Simulation summary

Task: estimate the GGA-PBEsol result for tetragonal AgCd2GaS4 (space group I-42m).
Answer: formation energy -0.59 eV per atom

Task: estimate the r²SCAN result for Hg4SSe3 (space group Cm).
Answer: lowest optical phonon at the zone centre (negative if imaginary) 15.99 cm⁻¹

Q: What does optB88-vdW give for tetragonal BaGe3Pd (space group I4mm) (under 2 GPa pressure)?
A: The density of states within about 0.2 eV of the Fermi level is 0.399 states/eV per atom.

Q: What does WC give for Cu2GaSi (space group P4/mmm)?
A: The density of states within about 0.2 eV of the Fermi level is 0.336 states/eV per atom.

Q: What does HSE give for rhombohedral CdPb3S3Se (space group R3m)?
A: The density is 7.393 g/cm³, the mean distance to the nearest neighbour is 2.915 Å, the lattice constant a is 4.162 Å, the lattice constant c is 40.83 Å and the mean distance from the Cd site to its 6 nearest neighbours is 2.798 Å.

Task: estimate the r2SCAN+SOC result for tetragonal Ga2TaTi4V (space group I4/mmm).
Answer: net magnetic moment 0.28 μB per atom

Task: estimate the r²SCAN result for rhombohedral AsO3Sc (space group R3m).
Answer: mean electron effective mass 1.15 electron masses

Task: estimate the HSE result for cubic AgSr2Zn (space group Fm-3m).
Answer: computed band gap 0.00 eV

Q: What does PET-OMat-S (machine-learned potential) give for scheelite-type AsBiO4 (-1.5% (110) biaxial strain)?
A: The energy relative to the unstrained cell is 3.489 meV/atom and the mean in-plane stress, positive in tension is -2.967 GPa.

Task: estimate the GGA-PBEsol result for Zr3P4 (space group I-43d).
Answer: formation energy -1.21 eV per atom

Experimentally, BaS2 (C2/c) has a volume of 29.04 Å³/atom (diffraction).
Task: estimate the MACE-MPA-0 (machine-learned potential) result for orthorhombic BaS2 (space group Immm).
Answer: volume 31.9 Å³ per atom

Q: What does DFT-LDA give for tetragonal BrIO2Y2 (space group P4mm) (remark: without LO-TO splitting)?
A: The highest zone-center phonon frequency is 541 cm⁻¹.